Simulation summary

According to DFT (PBEsol), NbTaNa2O6 (R3) (remark: without LO-TO splitting) has a highest optical phonon frequency at Γ of 922 1/cm. According to PET-OMat-S (machine-learned potential), AuLa (Cmcm) ((001) in-plane biaxial strain of -1%) (remark: without LO-TO splitting) has a highest optical phonon frequency at Γ of 116 1/cm. At the PBE+D3(BJ) level, Zn2AsBr (R3m) (remark: without LO-TO splitting) shows a highest optical phonon frequency at Γ of 263 1/cm. According to PET-OMat-S (machine-learned potential), ordered MnSe0.5Te0.5 (P-4m2) (cell parameters taken from Cd2SeTe) (remark: without LO-TO splitting) has a highest optical phonon frequency at Γ of 161 1/cm. At the rVV10 level, arsenious sulfide (As2S3) (C2/m) (remark: without LO-TO splitting) shows a highest optical phonon frequency at Γ of 323 1/cm. According to GFN1-xTB (tight binding), Ge5C3 (Pm) (remark: without LO-TO splitting) has a highest optical phonon frequency at Γ of 593 1/cm. According to DFT (PBEsol), RuFe3Si4 (R3) (+1% biaxial strain in the (0001) plane, other dimensions held) (remark: without LO-TO splitting) has a highest optical phonon frequency at Γ of 468 1/cm. At the CHGNet 0.3.0 (machine-learned potential) level, ordered W0.5Mo0.5 (Cmmm) (+2.4% biaxial strain parallel to (100), zero out-of-plane strain) (remark: without LO-TO splitting) shows a highest optical phonon frequency at Γ of 95 1/cm. According to DFT (PBEsol), ordered Ga0.25Al0.75N (P-4m2) (remark: without LO-TO splitting) has a highest optical phonon frequency at Γ of 811 1/cm. At the SevenNet-l3i5 (machine-learned potential) level, Co6HgSn (R-3m) (remark: without LO-TO splitting) shows a highest optical phonon frequency at Γ of 244 1/cm. According to PET-OMat-S (machine-learned potential), a sheet of PbI2 (remark: without LO-TO splitting) has a highest optical phonon frequency at Γ of 115 1/cm. According to DFT (PBE), CdZn7S8 (P3m1) (+1.8% shear strain between [0001] and [1-100]) (remark: without LO-TO splitting) has a highest optical phonon frequency at Γ of 330 1/cm. According to MACE-MPA-0 (machine-learned potential), CuSmBiO4 (I4mm) (remark: without LO-TO splitting) has a highest optical phonon frequency at Γ of 460 1/cm. At the PET-OMat-S (machine-learned potential) level, VSiC2 (Pm) (remark: without LO-TO splitting) shows a highest optical phonon frequency at Γ of 775 1/cm. At the PET-MAD-S 1.6 (machine-learned potential) level, Zn4SnS5 (I-4m2) (remark: without LO-TO splitting) shows a highest optical phonon frequency at Γ of 323 1/cm. According to MACE-MPA-0 (machine-learned potential), HgCsAs3O6 (R3) (remark: without LO-TO splitting) has a highest optical phonon frequency at Γ of 744 1/cm. According to PBE+D3(BJ), ZnHgSeTe (Pmm2) (remark: without LO-TO splitting) has a highest optical phonon frequency at Γ of 205 1/cm. According to MACE-MPA-0 (machine-learned potential), SnPtCoAu (F-43m) (remark: without LO-TO splitting) has a highest optical phonon frequency at Γ of 136 1/cm. At the GFN1-xTB (tight binding) level, platinum disulphide (PtS2) (P-3m1) ((0001) in-plane biaxial strain of +1.6%) (remark: without LO-TO splitting) shows a highest optical phonon frequency at Γ of 276 1/cm. As measured, PtS2 (P-3m1) has a highest zone-centre phonon of 343 cm⁻¹ (film, Raman). According to MACE-MPA-0 (machine-learned potential), tantalum diboride (TaB2) (P63/mmc) (remark: without LO-TO splitting) has a highest optical phonon frequency at Γ of 805 1/cm. According to PET-OMAD-S (machine-learned potential), ordered Si0.5Ge0.5 (P63/mmc) (remark: without LO-TO splitting) has a highest optical phonon frequency at Γ of 271 1/cm. When Si0.5Ge0.5 (diamond-type random alloy, Fd-3m) is measured, the highest zone-centre phonon is 490 cm⁻¹ (film, 300 K, Raman scattering). According to PET-OMat-S (machine-learned potential), MnGaSe2Br (P2/m) (remark: not the ground state; without LO-TO splitting) has a highest optical phonon frequency at Γ of 230 1/cm. At the PET-OMat-S (machine-learned potential) level, GaInPAs (P3m1) (ε_[0001] = -1%, uniaxial) (remark: without LO-TO splitting) shows a highest optical phonon frequency at Γ of 327 1/cm. According to MEAM (force field), hexagonal close-packed elemental rhodium (ε_[11-20] = +0.8%, uniaxial) (remark: without LO-TO splitting) has a highest optical phonon frequency at Γ of 319 1/cm.